Crystal & Space group & Case & Theory & Remark & Result & measured \\
\hline
tetragonal SbSc$_{4}$SeTe$_{2}$ & I4/mmm, No. 139 & - & MACE-MPA-0 (machine-learned potential) & - & shear modulus (Hill average) 34.88 GPa; Young's modulus (Hill average) 88.57 GPa; elastic constant C11 153.1 GPa; elastic constant C12 15.05 GPa; elastic constant C13 21.49 GPa; elastic constant C33 154.3 GPa & - \\
orthorhombic Mn$_{5}$V$_{3}$ & Cmmm, No. 65 & at the lattice parameters of Mo$_{5}$V$_{3}$ & r2SCAN & doubtful & net moment 1.00 μB/atom & - \\
tetragonal Al$_{5}$IrNi$_{3}$Ru & P4mm, No. 99 & under biaxial strain of +1% in the (001) plane & PBEsol & - & calculated band gap 0.00 eV & - \\
UIr2Si2 & P4/nmm & - & r2SCAN & not the ground state; doubtful: the cell isn't fully relaxed & energy of formation -0.95 eV/atom & - \\
cubic FeHfInRh & F-43m, No. 216 & - & r2SCAN & - & density of states within about 0.4 eV of the Fermi level 0.357 states/eV per atom & - \\
cubic AgF$_{6}$TlV & F-43m, No. 216 & - & HSE06 & - & net moment 0.11 μB/atom & - \\
monoclinic GeSn & C2/m, No. 12 & under biaxial strain of -1.2% in the (010) plane & r2SCAN & - & volume 22.7 Å³/atom & - \\
monoclinic Cd$_{4}$Cs$_{2}$KP$_{4}$Rb & C2/m, No. 12 & under biaxial strain of +1% in the (010) plane & r2SCAN & - & longest distance from Cd to its first shell of neighbours 2.576 Å; strain normal to the (010) plane -0.465 % & - \\
monoclinic Br$_{4}$IK$_{5}$ & C2/m, No. 12 & - & SCAN & doubtful: it includes the strain energy of another functional's geometry & energy of formation -2.01 eV/atom & - \\
tetragonal Ag$_{4}$Ca$_{2}$In$_{3}$Mg & P-4m2, No. 115 & - & r2SCAN & - & density of states within about 0.2 eV of the Fermi level 0.508 states/eV per atom & - \\
TaW3Cu2 & Cmmm & +1.5% uniaxial strain along [010] & r2SCAN & - & calculated band gap 0.00 eV & - \\
orthorhombic Fe$_{3}$Mn$_{13}$ & Amm2, No. 38 & under biaxial strain of -1.2% in the (100) plane & r2SCAN & doubtful: it relaxed to a cell whose proportions differ from the given one's by over 8% & volume 14.2 Å³/atom & - \\
trigonal BGaP$_{2}$ & P3m1, No. 156 & +1.6% biaxial strain parallel to (11-20), zero out-of-plane strain & PBEsol & doubtful: the gap is so narrow that the bands may be crossed or inverted & calculated band gap 0.02 eV & - \\
cubic Re$_{2}$U & Fd-3m, No. 227 & - & r2SCAN & doubtful & volume 18.2 Å³/atom & Re2U (P63/mmc): volume 18.24 Å³/atom (diffraction) \\
bridgmanite (MgSiO3) & Pnma & - & SG4 & - & volume 8.2 Å³/atom & volume 8.13 Å³/atom (diffraction) \\
tetragonal Bi$_{5}$Cu$_{4}$U$_{2}$ & I4/mmm, No. 139 & - & PET-OMat-S (machine-learned potential) & not the ground state; without LO-TO splitting & top optical phonon 158 cm-1 & - \\
triclinic CuPdSn$_{6}$ & P-1, No. 2 & - & PBEsol & - & density of states within about 0.2 eV of the Fermi level 0.413 states/eV per atom & - \\
Cu2HgGeSe2Te2 & Amm2 & - & r2SCAN & - & energy of formation -0.21 eV/atom & - \\
IrAlO4 & I41md & - & HSE06 & - & calculated band gap 0.00 eV & - \\
orthorhombic Al$_{2}$Ga$_{2}$InP$_{5}$ & Imm2, No. 44 & - & r2SCAN & - & energy relative to the I-4m2 order -1.724 meV/atom & - \\
Y2AsSb & P-3m1 & - & SOGGA & - & density of states within about 0.4 eV of the Fermi level 0.212 states/eV per atom & - \\
tetragonal Fe$_{4}$Hf$_{3}$Zr & P4/mmm, No. 123 & shear strain of +1.12% between the [110] and [001] directions & PBEsol & - & density of states within about 0.2 eV of the Fermi level 0.461 states/eV per atom; energy relative to the unstrained cell 0.353 meV/atom; shear stress 0.681 GPa & - \\
Sr2MgGa3 & Cm & - & r2SCAN & - & energy of formation -0.44 eV/atom & - \\
C6H6N4O2 & P-1 & - & HISS & - & calculated smallest direct gap 4.705 eV & - \\
Cu4Ag2Al9 & P-1 & - & EAM (force field) & - & shear modulus (Hill average) 36.02 GPa; Young's modulus (Hill average) 97.38 GPa; energy relative to the C2 order -0.361 meV/atom; Poisson's ratio (Hill average) 0.352; longitudinal speed of sound in a polycrystal 5.573 km/s; transverse speed of sound in a polycrystal 2.664 km/s & - \\
tetragonal Al$_{3}$Fe$_{4}$Mn & P4/mmm, No. 123 & - & PET-OMat-S (machine-learned potential) & - & shear modulus (Hill average) 96.39 GPa; Young's modulus (Hill average) 244.1 GPa; elastic constant C11 247.8 GPa; elastic constant C12 146.0 GPa; elastic constant C13 134.7 GPa; elastic constant C33 241.2 GPa & - \\
SrHfSe3 & Amm2 & - & RPA@r²SCAN & - & energy of formation -1.61 eV/atom & - \\
hexagonal CoCr & P-6m2, No. 187 & - & MACE-MPA-0 (machine-learned potential) & - & volume 10.7 Å³/atom & - \\
monoclinic Hf$_{2}$S$_{3}$ & C2/m, No. 12 & - & r²SCAN+D3(BJ) & - & volume 19.4 Å³/atom & - \\
monoclinic Ge$_{3}$Se$_{2}$Sn$_{2}$Te$_{3}$ & C2/m, No. 12 & - & PET-OMat-S (machine-learned potential) & without LO-TO splitting & top optical phonon 139 cm-1 & - \\
rhombohedral Cu$_{5}$Ni$_{2}$ & R-3m, No. 166 & - & PBEsol & - & energy of formation 0.01 eV/atom & - \\
monoclinic Mo$_{3}$Ti$_{4}$ & Cm, No. 8 & - & r2SCAN & - & volume 16.2 Å³/atom & - \\